Calculated properties

1. Pb₅SSe₃Te (space group Cm): DFT-PBEsol (remark: doubtful: the gap is so narrow that the bands may be inverted) hole mass (harmonic mean over directions) 0.103 m_e
2. Cs₂Ba₃Cu₂Sb₂S₁₀ (space group P-1), Sn_Sb, sublattice concentration 1/4: DFT-r2SCAN lattice constant a 7.507 Å, lattice constant b 8.996 Å, lattice constant c 9.467 Å, mean distance from the doped site to its 3 nearest neighbours 2.519 Å, change in volume per atom 0.545 %
3. YZn₆Ga₂ (space group P4/mmm), Ti_Y, sublattice concentration 1/4: PET-OMAD-S (machine-learned potential) substitution energy 1.9 eV
4. NaO₂Cl(100) (space group C2/c), 8.7-Å-thick slab: MACE-MPA-0 (machine-learned potential) surface energy 0.3 J/m²
5. InAu₃ (space group Fm-3m): DFT-PBEsol volume 18 Å³ per atom [measured: InAu3 (Pmmn): volume 17.98 Å³/atom (diffraction)]
6. RbTlI2 (space group R-3m): DFT-HSE06 calculated band gap 3.9 eV
7. ordered Mg₀.₂₅Cd₀.₇₅Se (space group P-43m), P_Se, sublattice concentration 1/16: DFT-HSE06 substitution energy 3.0 eV
8. Y₂Cu₃GaGe₄ (space group C222), Li_Cu (4-fold site), sublattice concentration 1/9: DFT-HSE06 substitution energy -0.5 eV
9. γ-InSe (space group R3m), Ti_Se (site 1 of 2), sublattice concentration 1/14: RS-DDH calculated widest gap near the Fermi level 1.586 eV, calculated gap between filled and empty levels 1.586 eV [measured: undoped InSe (R3m): band gap 1.26 eV (300 K, Photoluminescence)]
10. TaZn₃(0001) (space group P6₃/mmc), 6.7-Å-thick slab: DFT-PBEsol work function 4.4 eV
11. Zr₃NbTe₈ (space group R-3m), Ta_Nb, sublattice concentration 1/4: HSE06+D3(BJ) substitution energy 0.2 eV
12. Ti₂NbGe₂ (space group P4/mbm), neutral V_Nb, relative to the pure elements, supercell of 40 atoms: MACE-MPA-0 (machine-learned potential) defect formation energy 2.6 eV
13. V₇Ni (space group I4/mmm), Mn_Ni, sublattice concentration 1/4: DFT-PBEsol density of states within about 0.4 eV of the Fermi level 1.119 states/eV per atom
14. Nb3W4Mo (space group P4mm), (110) surface, 4.5 Å film: DFT-HSE06 density of states within about 0.2 eV of the Fermi level 0.991 states/eV per atom
15. EuZn₂Ga₂ (space group P4/nmm): PET-OMat-S (machine-learned potential) volume 20 Å³ per atom
16. Ca₂HfO₄ (space group Pbam), Bi_Hf, sublattice concentration 1/4: DFT-PBEsol calculated widest gap near the Fermi level 2.083 eV, calculated gap between filled and empty levels 0.000 eV
17. Y₆IrRhO₁₄ (space group C2): SevenNet-l3i5 (machine-learned potential) shear modulus (Hill average) 56.04 GPa, Young's modulus (Hill average) 148.1 GPa, highest zone-centre vibration of the computed cell 641.1 cm⁻¹, energy of mixing from Y3IrO7 and Y3RhO7 in the C2221 structure -9.398 meV/atom, Poisson's ratio (Hill average) 0.321, longitudinal speed of sound in a polycrystal 5.982 km/s
18. chalcopyrite-type ZnSiP₂, Ru_Si, sublattice concentration 1/10: DFT-HSE06 calculated widest gap near the Fermi level 1.530 eV, calculated gap between filled and empty levels 1.530 eV [measured: ZnSiP2 (chalcopyrite, I-42d): band gap 2.1 eV (earlier experiments on single crystals)]
19. Hf4ZrC2N3 (space group C2/m): DFT-PBEsol lowest optical phonon at the zone centre (negative if imaginary) 119.4 cm⁻¹
20. WCuAl (space group P3112), (0001) surface, 8.5 Å film: DFT-PBEsol density of states within about 0.2 eV of the Fermi level 0.707 states/eV per atom
21. Zr2CuAl5 (space group Pbam), Ta substituting for Zr, 1 in 8: MS-PBEl density of states within about 0.4 eV of the Fermi level 0.270 states/eV per atom
22. HfTaTi₂Se₈ (space group C2/m): rev-vdW-DF2 energy of formation -1.1 eV per atom
23. CaZnSn (space group F-43m), neutral V_Sn, relative to the pure elements, supercell of 24 atoms: SevenNet-0 (machine-learned potential) defect formation energy 1.8 eV
24. RbAuI4O12 (space group C2), neutral I vacancy (site 2 of 2), 36-atom cell: MS-B86bl net spin moment of the cell 1 μB, largest spin moment on one atom 0.389 μB
25. Cs₂TeI₄(101) (space group I4/mmm), 19.3-Å-thick slab: PBEsol+D3(BJ) ionization potential 4.9 eV
26. NaIn₂GaF₆ (space group Fm-3m), Al_Ga, sublattice concentration 1/4: r2SCAN+rVV10 substitution energy -3.7 eV
27. KLaTi₂O₆ (space group P4/mmm), Cl_O (site 3 of 3), sublattice concentration 1/24: vdW-DF (remark: doubtful: it includes the strain energy of another functional's geometry) substitution energy 3.1 eV
28. RaBe₂P₂(100) (space group I4/mmm), 7.5-Å-thick slab: r2SCAN+D3(BJ)-ATM calculated smallest direct gap 0.676 eV
29. MgCuP(10-10) (space group P-62m), 5.4-Å-thick slab: DFT-PBEsol work function 3.7 eV
30. PdNi₅Te₆Se₂ (space group R3m): mBEEF (remark: doubtful: it includes the strain energy of another functional's geometry) energy of mixing from PdNi5Se8 and PdNi5Te8 in the F-43m structure 15.93 meV/atom
31. Sr3Al2Ge2 (space group Immm), (010) surface, 7.2 Å film: DFT-r2SCAN work function 3.4 eV
32. BeV₂O₆ (space group C2), N_O (site 3 of 3), doped with 4.17% nitrogen: DFT-r2SCAN calculated widest gap near the Fermi level 1.485 eV, calculated gap between filled and empty levels 1.485 eV